First-principles data

crystal	space group	system	functional	remark	result	expt.
antifluorite Li2S	Fm-3m	-	MS2	-	cell volume per atom 15.2 Å3/atom	volume 15.62 Å³/atom (diffraction)
SnSiGe2	P3m1	-	DFT (PBE)	-	unit-cell parameter a 4.179 Å; c lattice constant 13.70 Å	-
IrCoNi2Si4	Pm	-	rSCAN	-	electronic density of states near the Fermi level (within about 0.4 eV) 0.310 states/eV per atom	-
Ti4CdAlC2	P-6m2	neutral point defect V_Al, 32-atom cell	DFT (PBEsol)	-	average outward displacement of the defect's nearest neighbors 0.005 Å; largest displacement magnitude among host-lattice atoms 0.029 Å	-
tantala (Ta2O5)	Pmmn	(010) surface plane, 6.5 Å film	DFT (r2SCAN)	-	surface energy per unit area 0.83 J m⁻²	-
ordered Cd0.5Zn0.5Cl2	C2/m	2D form, 1 layer	HSE06@PBE	-	theoretical energy band gap 5.43 eV	-
ordered CoGe0.5Si0.5(100)	P2_1	13.5 Å film	DFT (PBE)	doubtful: it includes the strain energy of another functional's geometry	surface energy per unit area 1.41 J m⁻²	-
WMoSe4	P-6m2	-	PBE+D3(BJ)	-	unit-cell parameter a 3.279 Å; c lattice constant 12.76 Å	-
NbV3S4Se4	-	2D form	RPBE	doubtful	net spin moment 0.25 μ_B/atom	-
ordered Ga0.75Al0.25Sb(010)	Cm	8.7 Å film	DFT (PBEsol)	-	ionization potential 4.62 eV	-
BeZn3S3Se(11-20)	P3m1	7.5 Å film	PBE+D3(BJ)	-	electron affinity 3.19 eV	-
mitrofanovite Pt3Te4	R-3m	(10-11) surface, 6.9 Å film	PET-OMat-S (machine-learned potential)	-	surface energy per unit area 0.54 J m⁻²	-